compound & symmetry & system & method & remark & result & measured \\
\hline
Cu2 Mg1 S3 Se1 Si1 & Cm, #8 & Te_S center (site 2 of 2), 1 in 12 & DFT-r2SCAN & - & calculated widest gap near the Fermi level 1.708 eV; calculated gap between filled and empty levels 1.708 eV & - \\
O8 Si3 Ti1 & P3, #143 & neutral v_O center (site 4 of 4), 36-atom cell & DD-RSH-CAM & - & calculated widest gap near the Fermi level 8.603 eV; calculated gap between filled and empty levels 8.603 eV & - \\
barium diazide & P21/m, #11 & Sr_Ba center, 1 in 4 & DD-r2SCANH & - & calculated widest gap near the Fermi level 6.773 eV; calculated gap between filled and empty levels 6.773 eV & - \\
In4P3As & P-4m2 & - & DFT-HSE06 & - & calculated widest gap near the Fermi level 1.102 eV; calculated gap between filled and empty levels 1.102 eV & - \\
LiNbO3-type ZnTiO3 & R3c & - & PBE0 & - & calculated widest gap near the Fermi level 5.232 eV; calculated gap between filled and empty levels 5.232 eV & ZnTiO3 (R-3): band gap = 3.1 eV \\
CdBiS2Cl & C2/m & - & DFT-HSE06 & - & calculated widest gap near the Fermi level 2.606 eV; calculated gap between filled and empty levels 2.606 eV & - \\
Al4 N8 Sc3 Y1 & Cm, #8 & - & DFT-HSE06 & - & calculated widest gap near the Fermi level 2.002 eV; calculated gap between filled and empty levels 2.002 eV & - \\
orthorhombic dibarium silicate & - & Bi_Si center, 1 in 4 & DFT-PBEsol & - & calculated widest gap near the Fermi level 2.317 eV; calculated gap between filled and empty levels 0.358 eV & - \\
caesium silver bismuth bromide & I4/mmm, #139 & - & DFT-HSE06 & - & calculated widest gap near the Fermi level 2.154 eV; calculated gap between filled and empty levels 2.154 eV & Cs2AgBiBr6 (double perovskite, Fm-3m): band gap = 2.19 eV (earlier high-pressure experiment) \\
trilithium niobate & P2/c, #13 & Pb_Li center (site 2 of 3), 1 in 12 & DD-r2SCANH & - & calculated widest gap near the Fermi level 3.194 eV; calculated gap between filled and empty levels 3.194 eV; net spin moment of the cell 1 μB; largest spin moment on one atom 0.528 μB & - \\
O4 Sb1 Ta1 & Pnna, #52 & - & DFT-HSE06 & - & calculated widest gap near the Fermi level 4.160 eV; calculated gap between filled and empty levels 4.160 eV & O4 Sb1 Ta1 (Pna21): band gap = 3.7 eV (powder, diffuse reflectance) \\
Cu2 Hg1 Se2 Si1 Te2 & Fmm2, #42 & - & DFT-HSE06 & - & calculated widest gap near the Fermi level 0.722 eV; calculated gap between filled and empty levels 0.722 eV & - \\
Hf4 S5 Se5 Zr1 & P3m1, #156 & Te_S center (site 2 of 5), 1 in 15 & DFT (LDA) & - & calculated widest gap near the Fermi level 0.329 eV; calculated gap between filled and empty levels 0.329 eV & - \\
Rb4CuSi2O7 & P-1 & - & DFT-HSE06 & - & calculated widest gap near the Fermi level 3.674 eV; calculated gap between filled and empty levels 3.674 eV; largest spin moment on one atom 0.688 μB & - \\
Cd5 Se4 Te2 Zn1 & P3m1, #156 & Cl_Se center (site 2 of 4), 1 in 16 & DFT-HSE06 & - & calculated widest gap near the Fermi level 0.614 eV; calculated gap between filled and empty levels 0.000 eV & - \\
Zn5STe4 & Cm & P substituting for Te (site 2 of 2), 1 in 12 & WC & - & calculated widest gap near the Fermi level 1.065 eV; calculated gap between filled and empty levels 0.000 eV & - \\
B3 Cd5 F1 O9 & Cm, #8 & - & DFT-HSE06 & - & calculated widest gap near the Fermi level 3.386 eV; calculated gap between filled and empty levels 3.386 eV & - \\
SnSi2Ge3 & P-4m2 & - & DFT-r2SCAN & - & calculated widest gap near the Fermi level 0.225 eV; calculated gap between filled and empty levels 0.225 eV & - \\
AgAlS2 & P3m1 & Na substituting for Ag, 25% Na & GW (G0W0 from r2SCAN) & - & calculated widest gap near the Fermi level 3.044 eV; calculated gap between filled and empty levels 3.044 eV & undoped AgAlS2 (I-42d): band gap = 3.13 eV (single crystal, room-temperature gap) \\
SiSe2 & C2/m & Sn substituting for Se, 1 in 24 & HSE06+D3 & - & calculated widest gap near the Fermi level 2.442 eV; calculated gap between filled and empty levels 2.442 eV & undoped SiSe2 (phase not stated): band gap = 2.4 eV \\
O6 Sn2 Zr1 & P-31m, #162 & Hf_Zr center, 1 in 6 & EV93 & - & calculated widest gap near the Fermi level 3.704 eV; calculated gap between filled and empty levels 3.704 eV & - \\
S2 Sc2 Se1 & Immm, #71 & - & r2SCAN+D3(BJ) & - & calculated widest gap near the Fermi level 1.502 eV; calculated gap between filled and empty levels 1.502 eV & - \\
Na3Ag3Mn3Te5S & Cm & close pair & DFT-r2SCAN & not the ground state & calculated widest gap near the Fermi level 0.886 eV; calculated gap between filled and empty levels 0.886 eV & - \\
Ge1 O8 Sn6 & P63mc, #186 & neutral v_O center (site 4 of 4), 30-atom cell & DFT-HSE06 & - & calculated widest gap near the Fermi level 2.371 eV; calculated gap between filled and empty levels 2.371 eV & - \\